First-principles data

Calculations on Li₄OBrI (space group I4mm) with DFT (PBEsol) yield an average electron effective mass of 0.41 m₀.

With r2SCAN meta-GGA, we obtain for Cu3In2ScO6 (space group C2/m) a volume of 13.4 Å³/atom.

Calculations on Ca₄YScTe₆ (space group C2/m) with BEEF-vdW yield an electronic DOS in a window of about ±0.4 eV centered on the Fermi energy of 0.506 states/eV per atom.

With DFT (PBEsol), we obtain for InGa3Sb3As (space group Pmm2) (+0.75% uniaxial strain along [100]) a volume of 28.5 Å³/atom.

Calculations on ordered Ba₀.₅Ca₀.₅GeO₃ (space group Fm-3m) with HSE12 yield an average electron effective mass of 0.20 m₀.

With DFT (PBEsol), we obtain for MgZn₅S₃Se₃ (space group P3m1) a Debye temperature from elastic wave velocities of 301.5 K.

With DFT (PBEsol), we obtain for ordered Sc₀.₄In₀.₄Ga₀.₂N (space group R3m) a static relative permittivity of 48.2.

Calculations on ordered Mg₀.₂₅Cd₀.₇₅S₀.₂₅Te₀.₇₅ (space group P3m1) with DFT (PBEsol) (remark: doubtful) yield a one-third of the trace of the high-frequency dielectric tensor of 7.462 and an orientationally averaged refractive index in the long-wavelength limit of 2.732.

Calculations on Mo3Co2Ni (space group P-6m2) with SevenNet-0 (machine-learned potential) yield a G_VRH of 31.86 GPa, an E_VRH of 91.79 GPa, a C11 of 274.1 GPa, a C12 of 251.9 GPa, a C13 of 216.5 GPa and a C33 of 418.6 GPa.

With HSE06 hybrid DFT, we obtain for HfZr2TaN4 (space group P2/m) a volume of 11.4 Å³/atom.

With MACE-MPA-0 (machine-learned potential), we obtain for Ir3PtSn8 (space group Pm-3m) a formation energy from the elements of -0.35 eV atom⁻¹.

With rev-vdW-DF2, we obtain for KInTe₂ (space group I-4m2) a volume of 36.3 Å³/atom. Experimentally, KInTe2 (I4/mcm) has a volume of 33.78 Å³/atom (296 K, diffraction).